First-principles data

According to rev-vdW-DF2, NbWS4 in P-6m2 has a mean atomic volume of 18.6 Å³ per atom. At the PBE+D3(BJ) level, CdMgBr₂I₂ in #25 (sheared by +2.4% between the [010] and [001] axes) shows a computed bandgap energy of 2.27 eV. At the r2SCAN level, MoSeTe in #187 (remark: doubtful) shows a harmonic average of the effective mass of holes over crystal directions of 0.879 m_0. At the HSE06@PBE level, a sheet of BN shows a computed bandgap energy of 5.64 eV. At the r2SCAN level, a 2D sheet of MoS₂ (molybdenum sulfide) (remark: without LO-TO splitting) shows a top zone-centre optical mode of 468 cm-1. At the MACE-MPA-0 (machine-learned potential) level, the Ni-Pd compound NiPd in #187 shows an incompressibility of 169 GPa. At the PW91 level, Zn₄SSe₃ in #25 shows a DOS within ~0.2 eV of EF of 0.144 states/eV per atom. According to PET-OMat-S (machine-learned potential), Nb4AsP3 in Pmm2 (-2% biaxial strain in the (001) plane) has a strain energy per atom of 13.49 meV/atom and a half-trace of the in-plane stress tensor (compression negative) of -6.766 GPa. At the SevenNet-l3i5 (machine-learned potential) level, Mg₃HfSn₂O₉ (magnesium hafnium tin oxide) in #123 (remark: without LO-TO splitting) shows a top zone-centre optical mode of 843 cm-1. According to PBE, KSrCO₃F in #187 has a total (electronic + ionic) dielectric constant of 11.9. Experiment gives Y2O3 (Ia-3) a band gap of 5.8 eV. At the PBEsol level, cubic Y2O3 in Ia-3 shows a computed min. direct gap of 4.144 eV. At the PET-OMat-S (machine-learned potential) level, GaAl₂P₃ (gallium aluminum phosphide) in #63 shows a mean atomic volume of 20.1 Å³ per atom. Measurements on NaAlSi2O6 (C2/c) find a volume of 10.02 Å³/atom (55 K, diffraction). At the PBEsol level, jadeite (NaAlSi₂O₆) shows a mean atomic volume of 10.3 Å³ per atom. According to PBE, TiTaSi4 in F222 (-2.4% uniaxial strain along [100], other dimensions held) has a mean nearest-neighbor separation of 2.533 Å, a minimum first-shell distance around Ta of 2.582 Å and a longest Ta bond length in the first coordination shell of 2.827 Å. According to MACE-MPA-0+D3(BJ) (machine-learned potential), Cd₂Zn₃S₃Se₂ in #160 (+1.5% uniaxial deformation along [0001]) has a strain energy per atom of 1.492 meV/atom and a uniaxial tensile stress (negative in compression) of 1.395 GPa. According to PBEsol, CdZnIn₄O₈ (cadmium zinc indium oxide) in #216 (+0.75% uniaxial deformation along [001]) has a strain energy per atom of 0.247 meV/atom and a uniaxial tensile stress (negative in compression) of 0.765 GPa. In the lab, W (Im-3m) shows a shear modulus of 150 GPa, a Young's modulus of 415 GPa (bcc), a C11 of 501 GPa (cubic, single crystal, 293 K), a C12 of 198 GPa (bcc), a C44 of 160.8 GPa (bcc, 298 K) and a Poisson's ratio of 0.29 (wire). At the PET-MAD-S 1.6 (machine-learned potential) level, W shows a Hill shear modulus of 125.8 GPa, a Hill Young's modulus EH of 319.9 GPa, a C11 of 410.2 GPa, a C12 of 145.5 GPa, a C44 of 121.5 GPa and a Poisson's ratio (Hill) of 0.272. In experiments on MgO (NaCl type, Fm-3m), the electronic permittivity is 2.95 (infrared reflectivity oscillator fit). According to PBE, zinc-blende MgO has an average ε∞ of 3.073. Experimentally, unstrained RuAl (Pm-3m) has a volume of 13.39 Å³/atom (diffraction). At the r²SCAN+rVV10 level, B2 RuAl in Pm-3m (-0.8% uniaxial strain along [001]) shows a mean atomic volume of 13.2 Å³ per atom. According to revPBE, SnSi₃O₈ in #143 (at the lattice parameters of GeSi₃O₈) has a CBM effective mass of 0.73 m_0. According to revTPSS, MgGeO2 in P4mm has a CBM effective mass of 0.56 m_0. At the LDA level, MgCdNi₄O₈ (magnesium cadmium nickel oxide) in #216 shows a DOS within ~0.4 eV of EF of 0.616 states/eV per atom, an electron spin polarization in an energy window around EF of 50.40 % and a maximum local spin moment of 0.597 μ_B. Experiment gives InAs (F-43m) a Poisson's ratio of 0.28 (polycrystal), a longitudinal speed of sound of 4.2 km/s and a transverse speed of sound of 2.35 km/s. Experiment gives InAs (sphalerite, F-43m) a Knoop hardness of 384 kgf/mm² and a Debye temperature of 249 K. According to r2SCAN, wurtzite InAs has a C44 of 23.19 GPa, a Poisson's ratio (Hill) of 0.288, a hardness (Vickers, empirical estimate) of 4.281 GPa, a longitudinal sound speed in the polycrystalline material of 4.149 km s⁻¹, an isotropic aggregate VS of 2.265 km s⁻¹ and a θD^el of 246.2 K. According to PBEsol+D3(BJ), MgGeN₂ in #160 (pressure: 15 GPa) has a mean atomic volume of 10.9 Å³ per atom.